In4Sb3N (space group P-43m) by LDA => cell volume per atom 28.3 Å³ per atom
rock-salt zirconium carbide by GGA-PBE => cell volume per atom 13.2 Å³ per atom [experiment: volume 12.98 Å³/atom (298 K, diffraction)]
CsPbClI2 (space group #123) by GGA-PBE => cell volume per atom 47.3 Å³ per atom
NaSrP (space group P-62m) by GGA-PBEsol => cell volume per atom 24.9 Å³ per atom
SnSi11 (space group #156), -2.25% isotropic strain within the (0001) plane by PET-OMat-S (machine-learned potential) => cell volume per atom 20.7 Å³ per atom
NaLaAl2Ge2 (space group #25) by GGA-PBE => cell volume per atom 23.9 Å³ per atom
LiAg2Al2 (space group #129) by PET-OMAD-S (machine-learned potential) => cell volume per atom 18.5 Å³ per atom
LuCo9Si4 (space group #140) by GGA-PBE => cell volume per atom 12.0 Å³ per atom